First-principles data

As measured, InP (F-43m) has a = 5.869 Å (zincblende, table headed low temperature). According to PBE, indium phosphide has a cell parameter a of 5.959 Å.
In the lab, RbBr (Fm-3m) shows a = 6.85 Å (rock-salt, 298 K). At the r²SCAN level, rock-salt rubidium bromide in Fm-3m, #225 shows a cell parameter a of 6.926 Å.
As measured, MnF2 (P42/mnm) has a = 4.873, c = 3.31 Å (rutile). According to optB88-vdW, rutile manganese(II) fluoride has a cell parameter a of 4.887 Å and a c of 3.312 Å.
Experimentally, CsGeB3O7 (Pna21) has a = 9.542, b = 9.823, c = 7.009 Å (293 K, diffraction, on the paper's own axes). At the HSE06 level, CsGeB₃O₇ in Pna2₁, #33 shows a cell parameter a of 9.616 Å, a lattice constant b of 10.111 Å and a c of 7.034 Å.
In the lab, Rb2Cu2TiS4 (P42/mcm) shows a = 5.605, c = 13.154 Å (153 K, X-ray diffraction). According to r²SCAN+rVV10, Rb2Cu2TiS4 in P42/mcm has a cell parameter a of 5.553 Å and a c of 13.148 Å.
When Pt3Cr (Pm-3m) is measured, a = 3.874 Å (quoted Cr-Cr distance along the cube edge). According to r²SCANh, L12 Pt₃Cr in Pm-3m, #221 has a cell parameter a of 3.896 Å.
In the lab, NaBr (Fm-3m) shows a = 5.973 Å (299 K, X-ray diffraction). According to HSE06+D3, NaCl-type sodium bromide has a cell parameter a of 5.831 Å.
According to HSE06+D3, monoclinic chromium(II) sulfide (remark: D3 may have made this false) has a cell parameter a of 3.778 Å, a lattice constant b of 5.806 Å, a c of 5.994 Å and a β angle of 100.92 degrees.
In the lab, NiTe2 (P-3m1) shows a = 3.869, c = 5.308 Å (melonite, cadmium iodide type). According to optB88-vdW, CdI2-type nickel ditelluride has a cell parameter a of 3.896 Å and a c of 5.336 Å.
When Ba2MgWO6 (Fm-3m) is measured, a = 8.098 Å. At the r²SCAN level, double perovskite barium magnesium tungstate shows a cell parameter a of 8.113 Å.
In the lab, V2CuS4 (Fd-3m) shows a = 9.804 Å (spinel). At the PBE+D3 level, thiospinel V₂CuS₄ shows a cell parameter a of 9.696 Å.
At the PBE0 level, beryllium hexaaluminate in P2₁/c, #14 shows a cell parameter a of 8.911 Å, a lattice constant b of 13.802 Å, a c of 9.540 Å and a β angle of 90.03 degrees.
When Hf2InC (P63/mmc) is measured, a = 3.309, c = 14.723 Å (powder). According to LAK, hafnium indium carbide MAX phase in P6₃/mmc, #194 has a cell parameter a of 3.344 Å and a c of 15.018 Å.
In the lab, BaMgF4 (Cmc21) shows a = 4.121, b = 14.488, c = 5.815 Å (150 K, diffraction, on the paper's own axes). At the AM05 level, barium magnesium fluoride in Cmc2₁, #36 shows a cell parameter a of 4.105 Å, a lattice constant b of 14.757 Å and a c of 5.866 Å.
Experimentally, Be4Si2O7(OH)2 (Cmc21) has a = 8.713, b = 15.268, c = 4.568 Å (diffraction, on the paper's own axes). According to r²SCAN, Be4Si2O7(OH)2 in Cmc21 has a cell parameter a of 8.711 Å, a lattice constant b of 15.245 Å and a c of 4.571 Å.
As measured, RuO2 (Pa-3) has a = 4.859 Å (time-of-flight neutron powder diffraction). At the r²SCAN level, ruthenium dioxide in Pa-3, #205 shows a cell parameter a of 4.850 Å.
Experimentally, TiSe2 (P-3m1) has a = 3.535 Å (CdI2 type). At the vdW-DF2 level, 1T-titanium diselenide in P-3m1, #164 shows a cell parameter a of 3.682 Å and a c of 6.366 Å.
In the lab, Tb3Fe5O12 (Ia-3d) shows a = 12.45 Å (garnet). According to LAK, Tb3Fe5O12 in Ia-3d has a cell parameter a of 12.498 Å.
In experiments on Pt3Li2B (P4332), a = 6.755 Å. According to HSE06+D3, Pt₃Li₂B in P4₃32, #212 has a cell parameter a of 6.673 Å.
Experiment gives BaO2 (I4/mmm) a = 3.816, c = 6.851 Å (C11, tetragonal). At the HSE06 level, CaC2-type barium peroxide shows a cell parameter a of 3.804 Å and a c of 6.861 Å.
As measured, Nb3Pb (Pm-3n) has a = 5.27 Å (Cr3Si type). According to B3LYP, A15 Nb3Pb in Pm-3n has a cell parameter a of 5.397 Å.
According to vdW-DF2, niobium pentabromide in P-1, #2 has a cell parameter a of 6.706 Å, a lattice constant b of 7.316 Å, a c of 9.986 Å, a lattice angle α of 108.64 degrees, a β angle of 90.90 degrees and an angle between the a and b axes of 116.26 degrees.
At the r²SCAN+rVV10 level, beta-uranium trioxide in P2₁, #4 (remark: it relaxed far from the starting structure) shows a cell parameter a of 4.058 Å, a lattice constant b of 14.180 Å, a c of 10.048 Å and a β angle of 99.46 degrees.
In experiments on Au3Tm (Pmmn), a = 5.068, b = 6.03, c = 4.93 Å (diffraction, on the paper's own axes). At the B3LYP level, Au₃Tm in Pmmn, #59 shows a cell parameter a of 5.075 Å, a lattice constant b of 6.315 Å and a c of 5.115 Å.